DFT results

Calculations on the (100) surface of NiFe [C2/m] (12.2 Å film) with r2SCAN yield a work function of 4.91 eV.
Calculations on hafnium dioxide [Pbca, No. 61] with r2SCAN yield a volume of 11.4 Å³ per atom. When HfO2 (Pbca) is measured, the volume is 11.04 Å³/atom (diffraction).
Calculations on the (101) surface of CuO [P42/mmc] (5.0 Å film) with PBE+D3(BJ) (remark: doubtful: it includes the strain energy of another functional's geometry) yield a surface energy of 0.90 J/m².
Calculations on the (001) surface of Ta [Im-3m] (16.4 Å film) with PBE yield a work function of 3.82 eV. Experimentally, it has a work function of 4.15 eV (single crystal, (001) face).
With PET-OMat-S (machine-learned potential), we obtain for the tellurium(001) surface [Pm-3m, No. 221] (d_slab = 6.4 Å) a surface energy of 0.16 J/m².
With PBEsol, we obtain for a neutral Ta vacancy (next to 5 Al, 7 Cu and 4 Ta) in TaCuAl [Amm2] (36-atom cell, from the pure elements) a formation energy of 3.11 eV.
Calculations on a neutral missing Pt atom (VPt) in BaPtSb [P-6m2, No. 187] (simulation box of 24 atoms) with PBE (remark: doubtful) yield a density of states within about 0.4 eV of the Fermi level of 0.556 states/eV per atom.
Calculations on the Mn₂SbBi(11-20) surface [P-6m2, No. 187] (d_slab = 8.4 Å) with PBE yield a surface energy of 0.79 J/m².
Calculations on the rock-salt magnesium monosulfide(001) surface (d_slab = 15.5 Å) with r2SCAN yield an electron affinity of 2.26 eV.
With PBE, we obtain for the W₂FeB₂(100) surface [Immm, No. 71] (d_slab = 6.3 Å) (remark: doubtful) a density of states within about 0.2 eV of the Fermi level of 0.968 states/eV per atom.
Calculations on RuRh [C2/m, No. 12] with PBE yield a volume of 13.9 Å³ per atom.
Calculations on a two-dimensional structure of GeAsSe [Pnna, No. 52] (number of layers: 3) with LDA yield an ionization energy of 5.51 eV.
With BLYP, we obtain for the (10-10) surface of hexagonal diamond Si [P63/mmc] (16.6 Å film, hydrogen-capped) an electron affinity of 3.52 eV.
Calculations on the (11-20) surface of MgSiN2 [P3m1] (7.7 Å film) with r2SCAN yield an ionization energy of 4.94 eV.
Calculations on AgCuIn₄ [I422, No. 97] with revPBE (remark: doubtful: it includes the strain energy of another functional's geometry) yield a formation energy of 0.08 eV per atom.
Calculations on a neutral missing Si atom (VSi) (next to 3 C) in CSi₃ [P3m1, No. 156] (supercell of 36 atoms, under carbon-rich conditions) with PET-OMat-S (machine-learned potential) yield a formation energy of 0.15 eV.
Calculations on InAl4GaN6 [P1] with PBEsol yield a volume of 11.3 Å³ per atom.
With PBE+D3(BJ), we obtain for Cd₂Al₄Se₇S [R3m, No. 160] a hole mass (harmonic mean over directions) of 0.568 m_e.
Calculations on Ru₂CuAl₆ [C2/m, No. 12] with r2SCAN yield a lattice constant a of 8.951 Å, a lattice constant b of 3.131 Å, a lattice constant c of 9.450 Å, a density of 5.723 g/cm³, a mean distance to the nearest neighbour of 2.574 Å and a β of the conventional cell of 110.5 °.
Calculations on the (10-10) surface of Sn3SSe2 [P-3m1] (10.8 Å film) with PBEsol yield an electron affinity of 4.33 eV.
Calculations on a Se substitutional (SeP) in elemental phosphorus [Cmce, No. 64] (on 1 of 24 sublattice sites) with SevenNet-0 (machine-learned potential) (remark: doubtful: it includes the strain energy of another functional's geometry) yield a substitution energy of 0.54 eV.
With rigid-ion Morse (force field), we obtain for the α-quartz germanium oxide(0001) surface (d_slab = 5.7 Å) a surface energy of 2.29 J/m².
With PBEsol, we obtain for P on the O site (PO) (2-fold site) in BiSi₂NbO₈ [I-4m2, No. 119] (on 1 of 24 sublattice sites) a lattice constant c of 6.035 Å, a mean distance from the doped site to its nearest neighbour of 2.139 Å and a change in volume per atom of 3.712 %.
Calculations on luzonite-type InGa₃P₄ with PBE yield a shear modulus (Hill average) of 43.98 GPa, a Young's modulus (Hill average) of 109.5 GPa, a highest zone-centre vibration of the computed cell of 347.1 cm⁻¹, an energy of mixing from InP and GaP in the F-43m structure of 21.36 meV/atom, a Poisson's ratio (Hill average) of 0.245 and a Vickers hardness (empirical estimate) of 6.641 GPa.